Formula, Symmetry, Method, Volume [Å3/atom], experiment
monoclinic RuMnP, Pm, r2SCAN, 12.9, -
Ba4CaAg, P4/mmm, r2SCAN, 50.9, -
monoclinic RuLa6Cl11, C2/m, r2SCAN+rVV10, 27.7, -
trigonal BiGeTeO6, P-31c, r2SCAN, 13.2, -
orthorhombic antimony selenoiodide, Pnma, revTPSS, 32.1, volume = 31.15 Å³/atom (diffraction)
BiMnO3, C2/c, PBE0, 12.5, -
monoclinic NaTeCl6, C2/m, r2SCAN+rVV10, 27.1, -
monoclinic RhBa4P, C2/m, r2SCAN+rVV10, 45.8, -
monoclinic Np2TlRb2O7, C2, r2SCAN, 17.7, -
orthorhombic GaAu2Ba6, Fmmm, r2SCAN+rVV10, 41.7, -
Ca5Si2Sb, I4/mcm, r2SCAN, 27.8, -
Sc4MgC2Se, P-6m2, r2SCAN, 18.1, -
Sr5In2N4, Cmce, r2SCAN, 22.3, -
monoclinic RhSr4Ge, C2/c, r2SCAN, 34.0, -
orthorhombic Ta2Y5C7, Cmmm, r2SCAN, 15.2, -
Ca6NiAs2, P-62m, r2SCAN+rVV10, 26.2, -